Calculated properties

1. Sn3Ge5Si6 [Cm]: PET-MAD-S 1.6 (machine-learned potential) Debye temperature (elastic) 341.6 K
2. FePd [Pmma, no. 51]: mBEEF DOS near E_F (about ±0.2 eV) 0.826 states/eV per atom, average Fermi velocity 3.399 10⁵ m/s, near-E_F spin polarization -68.42 %, maximum atom-resolved spin moment 3.211 Bohr magnetons [experiment: FePd (CuAuI type, P4/mmm): ordered moment 2.85 μB (for Fe)]
3. rutile GeO2 [P42/mnm]: LDA calculated E_g 1.26 eV [experiment: band gap 4.68 eV (rutile, 10 K, optical absorption)]
4. ordered In0.1Ga0.1Al0.8As0.4P0.6 [Pm, no. 6], ε_biax = -1.5% in the (001) plane: GLLB-SC harmonic average of the effective mass of holes over crystal directions 0.334 mₑ
5. CoPd4In5 [P4/mmm, no. 123]: SevenNet-l3i5 (machine-learned potential) ΔH_f -0.37 eV per atom
6. Ge6SnSe8 [R-3, no. 148], under +3.6% shear between [1-100] and [0001]: r2SCAN+rVV10 average nearest-neighbour interatomic distance 2.538 Å, d_min(Sn–first shell) 2.721 Å, longest Sn–X distance (X = first-shell neighbor) 2.728 Å
7. C15H15N3O2 [P-1, no. 2], at a pressure of 2 GPa: vdW-DF-C09 harmonic average of the effective mass of holes over crystal directions 2.377 mₑ
8. LaY2Lu3O9 [Cm, no. 8]: mBJ (remark: doubtful) harmonic average of the effective mass of holes over crystal directions 3.140 mₑ
9. MgCdZnS3 [P6_3mc, no. 186]: PBEsol bulk modulus 64 GPa
10. MnFe6Ge [P-6m2, no. 187]: SevenNet-0 (machine-learned potential) volume per atom 11.4 Å3/atom
11. NaCaLuH6 [P-6, no. 174], ε_biax = -0.8% in the (11-20) plane: HSE06 calculated minimum vertical band gap 4.773 eV, ΔE vs. the undeformed cell 0.676 meV/atom, avg. in-plane stress (+ = tension) -1.012 GPa
12. HgAlInSe2Te2 [C2, no. 5]: r2SCAN volume per atom 31.1 Å3/atom